Compound; Symmetry; Case; Functional; Result; measured
BaCaAg2Zn2; P-3m1; -; DFT-PBEsol; "electronic DOS in a window of about ±0.2 eV centered on the Fermi energy 0.612 states/eV per atom; arithmetic mean of the Voigt and Reuss shear moduli 13.97 GPa; Young's modulus (Voigt–Reuss–Hill average) 37.76 GPa; stiffness matrix element C11 72.58 GPa; stiffness matrix element C12 39.96 GPa; stiffness matrix element C13 30.59 GPa"; -
FeB; Cmcm; +4.5% shear, axes [100] and [001]; DFT-PBEsol; "electronic DOS in a window of about ±0.2 eV centered on the Fermi energy 0.806 states/eV per atom; mean Fermi velocity ⟨v_F⟩ 2.478 10⁵ m/s; electron spin polarization in an energy window around E_F -55.84 %; maximum spin magnetic moment on a single atom 1.163 μB; strain energy E_s 11.08 meV/atom; σ_shear 10.20 GPa"; unstrained FeB (Pnma): ordered moment 1.1 μB (for Fe, 4 K, magnetisation)
Ti4CrC4; I4/m; -; SCAN; "electronic DOS in a window of about ±0.2 eV centered on the Fermi energy 0.285 states/eV per atom; electron spin polarization in an energy window around E_F 5.84 %; maximum spin magnetic moment on a single atom 2.747 μB"; -
YHfZn4; P4/mmm; constrained to the YHfCu4 lattice; mBEEF; electronic DOS in a window of about ±0.2 eV centered on the Fermi energy 0.753 states/eV per atom; -
Ca2IrCuN2; Pmmm; -; DFT-HSE06; "electronic DOS in a window of about ±0.2 eV centered on the Fermi energy 0.104 states/eV per atom; arithmetic mean of the Voigt and Reuss shear moduli 56.85 GPa; Young's modulus (Voigt–Reuss–Hill average) 145.8 GPa; polycrystalline Poisson's ratio ν (Hill average) 0.282; v_L (polycrystal) 5.480 km/s; transverse elastic wave velocity in the polycrystal 3.018 km/s"; -
Nb2AlC; R3m; -; DFT-r2SCAN; "electronic DOS in a window of about ±0.2 eV centered on the Fermi energy 0.364 states/eV per atom; mean Fermi velocity ⟨v_F⟩ 5.241 10⁵ m/s"; -
NiTiAl2; P3m1; -; DFT-r2SCAN; "electronic DOS in a window of about ±0.2 eV centered on the Fermi energy 0.656 states/eV per atom; mean Fermi velocity ⟨v_F⟩ 2.489 10⁵ m/s; ħω_p (directional average) 2.514 eV; ab-plane unscreened plasma frequency 2.345 eV; c-axis Drude plasma frequency 2.821 eV; mean ρ_0 × λ over crystal directions 20.56 10⁻¹⁶ Ω m²"; -
Ni2CuAl; Pmmm; -; LAK; "electronic DOS in a window of about ±0.2 eV centered on the Fermi energy 0.347 states/eV per atom; mean Fermi velocity ⟨v_F⟩ 5.394 10⁵ m/s"; -